GdPdCd (P-62m): theory against experiment

Net moment
- calculated, DFT-r2SCAN: 2.503 μB/atom
- calculated, DFT-PBE: 0 μB/atom
- calculated, BEEF-vdW: 2.402 μB/atom
- calculated, DFT-PBEsol: 2.405 μB/atom
- calculated, DFT-HSE06: 2.538 μB/atom
- measured: 2.433 μB (saturation moment per atom, 4.2 K, magnetization at 5 T)

Lattice constant a
- calculated, DFT-PBEsol: 7.511 Å
- measured: 7.582 Å (diffraction)

Lattice constant c
- calculated, DFT-PBEsol: 3.922 Å
- measured: 3.918 Å (X-ray diffraction)